Compound, Space group, Case, Method, Remark, Result, expt.
CaCl2N2, "C2/m, No. 12", (001) plane strained biaxially by +1.6%, r2SCAN+D3(BJ), -, mean atomic volume 26.2 Å^3/atom, -
Ag2GeHgSSe2Te, "P1, No. 1", -, SG4, -, formation energy from the elements -0.12 eV per atom, -
AgGa2Sc3, "P4/mmm, No. 123", -, optB88-vdW, doubtful: it includes the strain energy of another functional's geometry, formation energy from the elements -0.52 eV per atom, -
Mo2S8VW, "P-6m2, No. 187", with the lattice vectors of WHfMo2S8, HSE06+D3(BJ), -, N(E) within ~0.4 eV of EF 0.040 states/eV per atom; spin polarisation of the electronic states near the Fermi level 33.34 %; maximum local spin moment 1.101 μ_B, -
Ti6Ga2C, P-62m, -, r2SCAN+SOC, -, mean atomic volume 14.7 Å^3/atom, -
NiRhSr, "Imma, No. 74", with the lattice vectors of CaRhNi, r2SCAN+rVV10, -, N(E) within ~0.2 eV of EF 0.638 states/eV per atom, -
AlB2-type BaGa2, "P6/mmm, No. 191", -, vdW-DF3-opt2, -, N(E) within ~0.4 eV of EF 0.630 states/eV per atom, -
CdMg2Se5Zn2, "Imm2, No. 44", -, DFT-PBEsol, -, calculated min. direct gap 1.388 eV, -
InAl2PAs2, I-4m2, -, DFT-PBEsol, doubtful, "average ε∞ 10.49; κl,avg (300 K) 17.09 W m⁻¹ K⁻¹; κL (⊥ c, 300 K) 19.92 W m⁻¹ K⁻¹; isotropic average of the lattice thermal conductivity tensor at room temperature in the absence of isotopic disorder 17.12 W m⁻¹ K⁻¹; n∞ (orientational average) 3.238", -
ordered Pt3Si0.5Ge1.5, "C2/m, No. 12", uniaxial [100] strain of +1.6%, DFT (LDA), -, N(E) within ~0.2 eV of EF 0.382 states/eV per atom; strain-induced change in total energy 1.702 meV atom⁻¹; applied uniaxial stress (σ > 0 for tension) 2.162 GPa, -
Ga2Hf, "P6/mmm, No. 191", -, DFT-PBEsol, -, N(E) within ~0.2 eV of EF 0.172 states/eV per atom; average band velocity magnitude at EF 5.046 10⁵ m/s, -
Rh2CdHg3, Cmmm, +1.5% uniaxial strain along [010], SOGGA11, -, mean atomic volume 18.6 Å^3/atom, -
ClF3PdRb2, "Amm2, No. 38", applied [001]–[010] shear of +4.5%, SevenNet-l3i5 (machine-learned potential), -, strain-induced change in total energy 1.813 meV atom⁻¹; tangential stress 0.525 GPa, -
L12 Fe3Ga, -, (001) plane strained biaxially by +1%, DFT (r2SCAN), -, mean atomic volume 12.1 Å^3/atom, unstrained Fe3Ga (Pm-3m): volume 12.45 Å³/atom (diffraction)
Mo2TaW, "P4/mmm, No. 123", -, PET-OMAD-S (machine-learned potential), -, bulk elastic modulus 248 GPa, -
MgSnTe2, "R-3m, No. 166", 2 GPa, DFT-PBEsol, without LO-TO splitting, highest-frequency Γ mode without LO–TO splitting 256 cm⁻¹, -